Computed values

With DFT-PBEsol, we obtain for YAuGe (P63mc, no. 186) a calculated band gap of 0.00 eV. In experiments on it, the band gap is 0 eV (a metal, no gap).
With DFT-PBEsol, we obtain for MgZn5Se6 (P3m1, no. 156) a Debye temperature from elastic constants of 262.9 K.
With rVV10, we obtain for TiNb2RuN4 (Pmm2) a near-Fermi-level density of states (DOS, window half-width ≈ 0.2 eV) of 0.402 states/eV per atom.
Calculations on SrNiSeO6 (P312) (at 6 GPa) with DFT-HSE06 yield a calculated E_g (direct) of 3.216 eV.